Within PBEsol, ordered Ge0.5Sn0.5S0.5Se0.5 (R3m, no. 160) (biaxially strained by +1% in the (0001) plane) is found to have an a of 4.016 angstrom, a unit cell dimension c of 19.67 angstrom, a density of 5.484 g/cm^3, an average nearest-neighbor distance ⟨dNN⟩ of 2.742 angstrom, a shortest Ge nearest-neighbour distance of 2.720 angstrom and a maximum first-shell bond length around germanium of 2.836 angstrom.
Within MACE-MPA-0+D3(BJ) (machine-learned potential), BiSbS3 (R3m, no. 160) is found to have an average volume per atom of 25 Å^3/atom.
M'-GdTaO4 (ε_biax = +4.5% in the (100) plane, all other strains zero) was studied in PBEsol, where its largest atomic spin magnetic moment equals 6.788 Bohr magnetons, its strain-induced change in total energy equals 45.98 meV atom⁻¹ and its average in-plane normal stress (+ tensile, − compressive) equals 11.80 GPa.
Within PET-OMat-S (machine-learned potential), Ge4Si5C5 (Cm, no. 8) (uniaxial strain ∥ [100]: -3.6%, transverse dimensions constant) is found to have a strain-induced change in total energy of 12.64 meV atom⁻¹ and a tension-positive uniaxial stress of -8.328 GPa.
fluorite-type CrH2 was studied in PBEsol (remark: not the ground state), where its lowest zone-center optical phonon frequency (negative if imaginary) equals 1179 cm-1.
Within CHGNet 0.3.0 (machine-learned potential), Mg2Cd2ZnHgTe6 (C2, no. 5) (biaxially strained by +1% in the (100) plane) is found to have an average volume per atom of 35 Å^3/atom.
Au3Ag2In2Sn2 (Imm2, no. 44) (biaxially strained by -1.5% in the (100) plane) was studied in SevenNet-0 (machine-learned potential), where its average volume per atom equals 24 Å^3/atom.
ZrTaCSi (R3m) (at 8 GPa) was studied in PET-OMAD-S (machine-learned potential), where its average volume per atom equals 14 Å^3/atom.
Within PBE, In2NAs (R3m, no. 160) (biaxially strained by -2% in the (0001) plane) is found to have an a of 3.847 angstrom, a unit cell dimension c of 20.27 angstrom, a density of 6.109 g/cm^3, an average nearest-neighbor distance ⟨dNN⟩ of 2.308 angstrom, a shortest N nearest-neighbour distance of 2.184 angstrom and a maximum first-shell bond length around nitrogen of 2.299 angstrom.
Within PBEsol, TiTaO4 (P-4m2, no. 115) (under 12 GPa) is found to have a ΔV/V of -5.343 %.
Within PBE, La2BiAl3O9 (Cmmm) is found to have a density of 7.170 g/cm^3, an average nearest-neighbor distance ⟨dNN⟩ of 2.056 angstrom, an a of 5.375 angstrom, a cell length b of 16.12 angstrom, a unit cell dimension c of 3.805 angstrom and an avg. NN distance at the Bi site (12 neighbors) of 2.691 angstrom.
Within PBEsol, HfGe2SiO8 (C2, no. 5) is found to have an average volume per atom of 17 Å^3/atom.
ordered Hf0.5Zr0.5WP2 (Pmm2, no. 25) (biaxially strained by -2.25% in the (010) plane) was studied in r2SCAN, where its strain-induced change in total energy equals 17.80 meV atom⁻¹ and its average in-plane normal stress (+ tensile, − compressive) equals -7.911 GPa.
Experimentally, CaTiO3 (Pnma) has a volume of 11.18 Å³/atom (298 K, diffraction). CaTiO3 (P4mm, no. 99) was studied in PBEsol, where its average volume per atom equals 12 Å^3/atom.
ordered Sn1.5Ge0.5C (P3m1, no. 156) was studied in PET-OMat-S (machine-learned potential), where its lowest zone-center optical phonon frequency (negative if imaginary) equals 50.38 cm-1.
Sn3Pb5Si4 (P3m1) was studied in PBEsol, where its enthalpy of formation equals 0.3 eV atom⁻¹.
Within HSE06@PBE, cotunnite-type BaH2 (under uniaxial strain of -2.4% in the [100] direction) is found to have a calculated band-gap energy of 3.4 eV.
LuTiGe (P4/nmm) was studied in PBEsol, where its average volume per atom equals 19 Å^3/atom.
Within GFN1-xTB (tight binding), ordered Ge0.4Si0.6 (R-3m, no. 166) is found to have a calculated band-gap energy of 0.4 eV.
Within PBEsol, ordered In0.5Ga0.25Al0.25Sb (P-4m2, no. 115) (biaxially strained by -1.2% in the (001) plane) is found to have a lattice strain perpendicular to the (001) planes of 1.231 %.
Within HSE06, BaMgSTe (R3m) is found to have a calculated direct gap Eg,dir of 2.543 eV.
HfCoNiSi2 (I-4m2, no. 119) was studied in PBEsol, where its average volume per atom equals 13 Å^3/atom.
Within PBEsol, Heusler AuAgZn2 (biaxially strained by +0.8% in the (001) plane) is found to have a density of states within about 0.2 eV of the Fermi energy of 0.234 states/eV per atom, a Fermi velocity averaged over the Fermi surface of 14.31 10⁵ m/s and an average in-plane normal stress (+ tensile, − compressive) of -0.620 GPa.
InOBr (Pmmn, no. 59) (under uniaxial strain of +4.5% in the [010] direction) was studied in PBE+D2, where its strain-induced change in total energy equals 9.887 meV atom⁻¹ and its tension-positive uniaxial stress equals 3.309 GPa.